{"compound": "SrCaScTaO₆", "space_group": "Pc", "method": "r²SCAN", "atomic volume [Å^3/atom]": 12.7}
{"compound": "ScGaO₃", "space_group": "C2/m", "method": "HSE06", "atomic volume [Å^3/atom]": 11.8}
{"compound": "β-Li3TaO4", "space_group": "C2/c", "measured": "volume = 9.43 Å³/atom (293 K, diffraction)", "method": "HSE06", "atomic volume [Å^3/atom]": 9.3}
{"compound": "Ni₁₃RuO₁₄", "space_group": "R3̄", "method": "r²SCAN+U", "atomic volume [Å^3/atom]": 9.3}
{"compound": "LiNi₂Si₂", "space_group": "I4/mmm", "method": "PBEsol", "atomic volume [Å^3/atom]": 13.2}
{"compound": "Hg₃Te₂Se", "space_group": "P4₂/mmc", "method": "r²SCAN+rVV10", "atomic volume [Å^3/atom]": 41.0}
{"compound": "Ba₅P₃", "space_group": "Pnma", "method": "r²SCAN+rVV10", "atomic volume [Å^3/atom]": 35.0}
{"compound": "GeSi₃O₈", "space_group": "P4̄", "method": "r²SCAN", "atomic volume [Å^3/atom]": 18.9}
{"compound": "Sr₂LaSc₄Sb₄S₃", "space_group": "I4/mmm", "method": "r²SCAN", "atomic volume [Å^3/atom]": 26.0}
{"compound": "KGaMo₃O₈", "space_group": "P6₃mc", "method": "r²SCAN", "atomic volume [Å^3/atom]": 15.2}
{"compound": "VCr₂C₂H", "space_group": "P3̄m1", "method": "PBEsol", "atomic volume [Å^3/atom]": 7.9}
{"compound": "ScO(OH)", "space_group": "I4/m", "method": "r²SCAN", "atomic volume [Å^3/atom]": 12.0}
{"compound": "Sc₆NbTe₇I₇", "space_group": "P321", "method": "r²SCAN+D4", "atomic volume [Å^3/atom]": 35.2}
{"compound": "La₂Po₂O", "space_group": "Ibam", "method": "r²SCAN", "atomic volume [Å^3/atom]": 30.1}
{"compound": "PtGaAl", "space_group": "F4̄3m", "method": "r²SCAN", "atomic volume [Å^3/atom]": 17.2}
{"compound": "La₁₂CuIr₅O₃₆", "space_group": "P1̄", "method": "r²SCAN", "atomic volume [Å^3/atom]": 14.5}
{"compound": "ScTiO₃", "space_group": "Pnma", "method": "r²SCAN", "atomic volume [Å^3/atom]": 10.4}
{"compound": "Hf₁₁TiN₁₆", "space_group": "P4̄", "method": "r²SCANh", "atomic volume [Å^3/atom]": 10.7}
{"compound": "Ba₇Ca₈AgO₁₆", "space_group": "Pm", "method": "r²SCAN", "atomic volume [Å^3/atom]": 17.4}
{"compound": "Cu₃As", "space_group": "Cmcm", "measured": "Cu3As (P-3c1): volume = 13.48 Å³/atom (diffraction)", "method": "r²SCAN", "atomic volume [Å^3/atom]": 14.3}
{"compound": "Be₄ON₂", "space_group": "R3m", "method": "r²SCAN+rVV10", "atomic volume [Å^3/atom]": 6.8}
{"compound": "CaTi2O5", "space_group": "Pbam", "method": "HSE06", "atomic volume [Å^3/atom]": 11.8}
{"compound": "SrLaPt₂", "space_group": "Amm2", "method": "r²SCAN", "atomic volume [Å^3/atom]": 25.7}
{"compound": "SrTaO3", "space_group": "I4/mcm", "method": "r²SCAN", "atomic volume [Å^3/atom]": 13.1}